First-principles data

According to HSEsol, In5NP2As2 [R3m, No. 160] (under 3 GPa) has a computed band-gap energy of 0.0 eV. According to TASK, ordered Sn0.2Si0.4Ge0.4 [Cm, No. 8] has an electron effective mass of 0.26 m_0. According to hybrid DFT (HSE06), Ba2Au3Pb [Pmm2, No. 25] has an electronic DOS in a window of about ±0.2 eV centered on the Fermi energy of 0.308 states/eV per atom. At the DFT (PBEsol) level, TaMn2 [I4/mmm, No. 139] shows a lowest ω_opt(Γ) (< 0 if imaginary) of 108.3 cm⁻¹. According to PET-MAD-S 1.6 (machine-learned potential), ordered Ba0.5Sr0.5AgTeF [P4mm, No. 99] has a lowest ω_opt(Γ) (< 0 if imaginary) of 53.29 cm⁻¹. According to vdW-DF-cx, calcium tungstate [I4_1/a, No. 88] has a lowest ω_opt(Γ) (< 0 if imaginary) of 75.35 cm⁻¹. At the rev-vdW-DF2 level, Ti2SSe3 [Pm] shows an electronic DOS in a window of about ±0.2 eV centered on the Fermi energy of 0.261 states/eV per atom. At the DFT-LDA level, hexagonal tantalum disilicide shows an average volume per atom of 14 A^3/atom. In the lab, TaSi2 (P6422) shows a volume of 14.47 Å³/atom (diffraction).